Formula, Space group, System, Method, Remark, Result, expt.
ordered Cd0.25Hg0.25Zn0.5Te, Cm, +2% uniaxial strain along [100], DFT-PBEsol, -, energy relative to the unstrained structure 2.333 meV atom⁻¹; axial stress under uniaxial loading (tensile positive) 1.215 GPa, -
Zn4SnSe5, I4/mmm, on the lattice of Cd4SnSe5, r²SCAN+SOC, -, calculated electronic band gap 0.00 eV, -
LaCuGa2Al4, P4/mmm, -, PET-MAD-S 1.6 (machine-learned potential), -, C44 54.40 GPa; Hill-averaged Poisson ratio 0.249; polycrystalline longitudinal sound velocity 5.377 km/s; transverse elastic wave velocity in the polycrystal 3.108 km/s; Debye temperature (elastic) 389.5 K, -
In6AlSb7, I-4m2, -, DFT (LDA), doubtful: it includes the strain energy of another functional's geometry, formation energy -0.08 eV/atom, -
AgAu2In, P4/mmm, -, DFT-r2SCAN, doubtful: the cell and its end members may not have kept one structure, mixing energy relative to Ag3In and Au3In in the Pm-3m structure -55.57 meV atom⁻¹, -
Zn2InAl2, I4/mmm, -, DFT-r2SCAN, -, phonon-induced electrical resistivity parallel to the basal plane at 300 K 6.093 μΩ cm; 300 K lattice-scattering resistivity along c 18.52 μΩ cm; electron-phonon coupling constant λ 0.487; 300 K electron mean free path 14.07 nm, -
Hf2ZnN, R-3m, +2.4% biaxial strain in the (0001) plane, PET-OMat-S (machine-learned potential), -, energy relative to the unstrained structure 15.38 meV atom⁻¹; mean in-plane stress σ∥ (positive = tensile) 6.375 GPa, -
ordered Ga2Te2.5S0.5, Cm, -, DFT-PBEsol, -, hole effective mass (harmonic mean over directions) 0.266 m₀; G_Hill 12.64 GPa; Hill Young's modulus EH 31.42 GPa; max. Γ phonon freq. (computed cell) 337.7 cm⁻¹; mixing energy relative to Ga2S3 and Ga2Te3 in the I41md structure -7.037 meV atom⁻¹; Hill-averaged Poisson ratio 0.243, -
V5Co, Cmmm, -, DFT-HSE06, without LO-TO splitting, highest optical phonon frequency at Γ 328 cm⁻¹, -
LiMgHgP, F-43m, -, DFT-r2SCAN, -, hole effective mass (harmonic mean over directions) 0.103 m₀, -
Y3CoAl3Sn2, P-62m, -, HSE12s, without LO-TO splitting, highest optical phonon frequency at Γ 331 cm⁻¹, -
BeZnS2, P-4m2, -, GLLB-SC, -, calculated electronic band gap 5.06 eV, -
L10 VPt, -, -1% uniaxial strain along [001], r²SCAN-L, -, cell volume per atom 14.2 Å^3/atom, unstrained VPt (P4/mmm): volume 14.08 Å³/atom (diffraction)
ordered ZnS0.25Se0.5Te0.25, P-4m2, -, Stillinger-Weber (force field), -, G_Hill 34.48 GPa; Hill Young's modulus EH 91.01 GPa; C11 142.0 GPa; C12 53.34 GPa; C13 64.83 GPa; C33 109.9 GPa, -
Be, P63/mmc, -, MN12-SX, -, mean density of states in a window of roughly ±0.2 eV centred on EF 0.053 states/eV per atom, -
ordered Cu3In0.5Ga0.5, P-6m2, -, DFT-PBEsol, -, cell volume per atom 12.8 Å^3/atom, -
MgCdSeTe, Cc, -, DFT-PBEsol, -, bulk modulus B 44 GPa, -
FePt2Ni, P4/mmm, -, r²SCAN+rVV10, -, mean density of states in a window of roughly ±0.2 eV centred on EF 0.598 states/eV per atom; average electron speed at the Fermi level 4.297 10⁵ m/s; spin polarisation in the vicinity of the Fermi level -54.72 %; largest atomic spin magnetic moment 3.445 μB, -
Sr2Ag, Pnnm, -, HISS, -, frequency of the lowest Γ-point optical mode (negative values denote imaginary frequencies) 39.91 cm⁻¹, -
Sr2CaS3, P-3m1, -, SCAN, -, cell volume per atom 26.0 Å^3/atom, -
CdSb2PbO6, R3, -, DFT-r2SCAN, doubtful, me* 0.79 m₀, -
Pb2ScNbO6, P4/mmm, -, DFT-r2SCAN, doubtful, hole effective mass (harmonic mean over directions) 0.499 m₀, -
LaIrAl3, I4mm, -, SevenNet-0 (machine-learned potential), doubtful: it relaxed to a cell whose proportions differ from the given one's by over 8%; without LO-TO splitting, highest optical phonon frequency at Γ 317 cm⁻¹, -
BaPd2Ga, R-3m, -, DFT-r2SCAN, -, cell volume per atom 23.6 Å^3/atom, -